Within AM05, rock-salt YN (Fm-3m) is found to have a volume of 14.4 Å3/atom. Experimentally, YN (Fm-3m) has a volume of 14.65 Å³/atom (diffraction).
zinc-blende ZnSe (F-43m, no. 216) was studied in GGA-PBEsol, where its volume equals 22.3 Å3/atom. In experiments on it, the volume is 22.55 Å³/atom (diffraction).
Within PET-OMAD-S (machine-learned potential), niobium phosphide (I41md, no. 109) (at a pressure of 3 GPa) is found to have a volume of 15.3 Å3/atom.
calcite-type ScBO3 (R-3c) was studied in GGA-PBE, where its volume equals 10.3 Å3/atom. Measurements on it find a volume of 9.93 Å³/atom (diffraction).
calcium cyanamide (R-3m, no. 166) (at a pressure of 6 GPa) was studied in GGA-PBE, where its volume equals 13.7 Å3/atom. Experiment gives CaCN2 (R-3m) at ambient pressure a volume of 14.54 Å³/atom (diffraction).
Within PET-OMAD-S (machine-learned potential), ordered W0.5Mo0.5N (P-6m2, no. 187) is found to have a volume of 10.0 Å3/atom.
Within PET-OMAD-S (machine-learned potential), elpasolite cesium sodium yttrium fluoride (Fm-3m, no. 225) is found to have a volume of 18.3 Å3/atom.
ε-dititanium nitride (P42/mnm, no. 136) was studied in GGA-PBEsol, where its volume equals 12.0 Å3/atom. When it is measured, the volume is 12.37 Å³/atom (diffraction).